DFT results

| formula | symmetry | functional | result | lab value |
|---|---|---|---|---|
| Rb2CaH4 | I4/mmm | HSE06 | calculated least direct gap 4.43 eV | - |
| TcSeS | F-43m | HSE06 | calculated least direct gap 0.97 eV | - |
| lithium tetrafluoroborate (LiBF₄) | Cmcm | HSE06 | calculated least direct gap 11.40 eV | - |
| Pb4MnSe5 | R-3m | HSE06 | calculated least direct gap 0.59 eV | - |
| chalcopyrite BeGeAs₂ | - | HSE06 | calculated least direct gap 1.70 eV; density 4.87 g/cm³; energy above competing phases -63 meV/atom | - |
| Sr₄N₂Te | P2/m | HSE06 | calculated least direct gap 0.66 eV | - |
| K₅Te₃ | I4/m | HSE06 | calculated least direct gap 0.93 eV | - |
| TiLi₂S₃ | Imm2 | r²SCAN+rVV10 | calculated least direct gap 1.23 eV | - |
| LuBi2O4Cl | P4/mmm | HSE06 | calculated least direct gap 2.72 eV | - |
| NaBiTe₂O₆ | R3 | r2SCAN | calculated least direct gap 3.13 eV | - |
| Zn₄RbAs₃ | P4/mmm | HSE06 | calculated least direct gap 0.64 eV; density 5.17 g/cm³; energy above competing phases -22 meV/atom | band gap = 0.58 eV (polycrystal, Arrhenius fit of intrinsic resistivity above 595 K) |
| RhInSr₃O₆ | R-3c | HSE06 | calculated least direct gap 3.49 eV | - |
| CuYS₂ | Pnma | HSE06 | calculated least direct gap 2.75 eV | - |
| KGe₃TaO₉ | P-6c2 | HSE06 | calculated least direct gap 5.70 eV; calculated band gap with spin-orbit coupling 5.56 eV | - |
| YRbSe₂ | R-3m | HSE06 | calculated least direct gap 3.62 eV | - |
| Rb2GaCl7 | P21/m | HSE06 | calculated least direct gap 4.32 eV; density 2.39 g/cm³; energy above competing phases 17 meV/atom | - |